Simulation summary

We ran GGA-PBE on WMoN$_{2}$ (space group No. 25) (-3.6% uniaxial strain parallel to [001]) and found that its density of states within about 0.2 eV of the Fermi level is 0.503 states/eV per atom and its mean Fermi velocity is 5.630 10⁵ m/s.
We ran GGA-PBEsol on TaGeSi (space group No. 43) and found that its density of states within about 0.2 eV of the Fermi level is 0.356 states/eV per atom.
We ran DFT-LDA on SrPbSe$_{2}$ (space group No. 166) and found that its bulk modulus is 54 GPa.
When Cd$_{3}$TeS$_{2}$ (space group No. 36) (+1.2% uniaxial strain parallel to [100]) is calculated with PET-OMAD-S (machine-learned potential), the volume is 27.6 Å³/atom.
When In2Ga6Te3Se5 (space group P3m1) (at 2 GPa) is calculated with PBE+D3(BJ), the volume is 26.1 Å³/atom.
We ran GGA-PBEsol on ZnHg$_{3}$S$_{3}$Te (space group No. 25) (in the CdHg$_{3}$S$_{3}$Te lattice) and found that its computed band gap is 0.00 eV.
When Ga$_{3}$AlAs$_{4}$ (space group No. 115) (biaxial ε$_{∥}$ = +2%, (001) plane) is calculated with PW91, the computed smallest direct gap is 0.397 eV. Measurements on Ga0.75Al0.25As (alloy, F-43m) find a band gap of 1.81 eV (film, 300 K, direct, reflectivity).
When LaTaO4 (space group Cmc21) (+1.5% biaxial strain in the (001) plane) is calculated with GGA-PBE, the lattice constant a is 4.032 Å, the lattice constant b is 15.22 Å, the lattice constant c is 5.596 Å, the density is 7.426 g/cm³, the mean distance to the nearest neighbour is 2.047 Å and the shortest distance from O to its first shell of neighbours is 1.925 Å. As measured, LaTaO4 (Cmc21) has a = 3.948, b = 14.688, c = 5.679 Å (diffraction, on the paper's own axes).